LDA predicts that ordered InP0.5As0.5 [P3m1, #156] (remark: doubtful: the gap is so narrow that the bands may be crossed or inverted) has a calculated band gap of 0.13 eV.
GFN1-xTB (tight binding) predicts that ordered MoS1.5Se0.5 [P-3m1, #164] (+3% biaxial strain in (0001), no Poisson relaxation) (remark: doubtful: it relaxed to a cell whose proportions differ from the given one's by over 8%) has a calculated band gap of 0.44 eV. Measurements on MoS1.5Se0.5 (alloy, P63/mmc) find an optical gap of 1.79 eV (1 layer, photoluminescence).